crystal, symmetry, case, method, remark, result, measured
monoclinic Nb1 S2 Se2 Sn1, No. 8, "free-standing 2D crystal, 1-layer-thick film", rev-vdW-DF2, doubtful, workfunction 5.7 eV, -
monoclinic Bi2 In1 S2 Sb1 Te4, No. 6, "free-standing 2D crystal, 1-layer-thick film", DFT (LDA), doubtful, me* 0.12 m_e, -
orthorhombic tungsten trioxide, No. 63, "neutral vacant tungsten site (VW), tungsten-rich, 32 atoms/cell", DFT-r2SCAN, -, ΔEf 14.4 eV, -
BN, P-6m2, "C substituting for N (site 1 of 2), 1 in 18", rSCAN, -, computed largest energy gap near the Fermi level 3.148 eV; computed E_gap (HOMO-LUMO) 1.043 eV, undoped BN (P-6m2): optical gap = 6.04 eV (deep-UV cryogenic micro-photoluminescence of the exciton)
rhombohedral Mg1 S3 Zn2, No. 160, "indium on the zinc site (InZn) (site 3 of 4), 1 out of 16", DFT-r2SCAN, -, substitutional energy 1.9 eV, -
monoclinic Bi1 Sb3 Se2 Te4, No. 8, -, PBE+D3(BJ), -, formation enthalpy -0.2 eV atom⁻¹, -
Si2GeO6, C2, -, MACE-MPA-0 (machine-learned potential), -, formation enthalpy -2.6 eV atom⁻¹, -
(110) tetragonal Pb2 S1 Se1 surface, No. 99, film thickness 18.4 Å, LAK, -, electron affinity (EA) 3.1 eV, -
monoclinic Be1 Hg1 Te3 Zn1, No. 8, -, PET-OMAD-S (machine-learned potential), -, formation enthalpy -0.3 eV atom⁻¹, -
silicon nitride, -, "film, in (0001) orientation,, thickness of about 7 Å, with substitution of the outermost N by As", HSE06@PBE, -, computed lowest direct band-gap energy E_dir 2.046 eV, -
MoSeTe, P63mc, "P substituting for Te, 1 in 8", rev-vdW-DF2, -, lattice constant a 3.407 angstrom; lattice constant c 13.29 angstrom; avg. dopant–NN distance (3 neighbors) 2.422 angstrom; volume change per atom -2.052 %, -
(001) orthorhombic Ge6 Ti2 W1 surface, No. 21, film thickness 6.7 Å, DFT-PBEsol, -, computed E_gap 0.0 eV, -
S2 Sb2 Sn1 Te2, -, "free-standing 2D crystal, -0.5% in-plane biaxial strain", DFT-HSE06, doubtful, electron affinity (EA) 4.0 eV, -
wurtzite AlP, P63mc, "S substituting for P, 1 in 18", PET-MAD-S 1.6 (machine-learned potential), -, substitutional energy -0.7 eV, -
(001) monoclinic B1 Cs1 Se3 surface, No. 14, film thickness 11.8 Å, DFT-PBEsol, -, electron affinity (EA) 3.1 eV, -
SnSi5Ge5C, Pm, -, GFN1-xTB (tight binding), -, density of states N(E) averaged over approximately EF ± 0.4 eV 0.134 states/eV per atom; enthalpy of mixing ΔH_mix from the Pm end members SnSi5Ge6 and SnSi5C6 78.22 meV per atom, -
diamond-cubic Ge, Fd-3m, -, DFT-PBE, "doubtful: the k-mesh, or the interpolation on it, may be too coarse", modulus of rigidity (Hill average) 39.31 GPa; Hill-averaged Young's modulus 97.25 GPa; elastic modulus C11 101.3 GPa; elastic modulus C12 41.74 GPa; elastic modulus C44 47.34 GPa; Poisson's ratio νH in the Hill approximation 0.237, "shear modulus = 52 GPa (300 K, sqrt(C44(C11-C12)/2) from single-crystal constants), Young's modulus = 132 GPa, C11 = 128.53 GPa (single crystal, 293 K, high purity), C12 = 48.3 GPa (single crystal, 298 K, adiabatic), C44 = 68.3 GPa (diamond, 298 K, ultrasound), Poisson's ratio = 0.28"
monoclinic S6 Sn2 Ti1, No. 12, -, DFT-r2SCAN, -, me* 1.13 m_e, -
rhombohedral Ba1 Ca2 Cl2 N2 Sr1, No. 160, "sulfur on the chlorine site (SCl) (next to 3 Ca and 3 Sr), 1 out of 8", DFT-PBE, -, computed largest energy gap near the Fermi level 1.852 eV; computed E_gap (HOMO-LUMO) 0.000 eV, -
zinc blende ZnS, No. 216, "neutral hydrogen interstitial (H_{i}), zinc-rich, 32 atoms/cell", DFT-PBE, doubtful: it includes the strain energy of another functional's geometry, ΔEf 2.8 eV, -
beta-FeB, Pnma, "(001) surface, 7.9 Å film", DFT-PBEsol, -, density of states N(E) averaged over approximately EF ± 0.2 eV 0.667 states/eV per atom; degree of spin polarisation around EF -42.91 %; largest atomic spin magnetic moment 1.850 μ_B, -
orthorhombic C2 Hf3 N4 Zr3, No. 38, -, WC, doubtful: it includes the strain energy of another functional's geometry, enthalpy of mixing ΔH_mix from the I4/mmm end members Zr3CN2 and Hf3CN2 0.169 meV per atom, -
cubic cesium silver bismuth bromide, No. 225, -, HSE06@PBE, -, computed largest energy gap near the Fermi level 2.048 eV; computed E_gap (HOMO-LUMO) 2.048 eV, "band gap = 1.95 eV (double perovskite, single crystal, indirect)"
monoclinic Al2 Ga1 In2 P5, No. 8, -, DFT-PBEsol, -, me* 0.13 m_e, -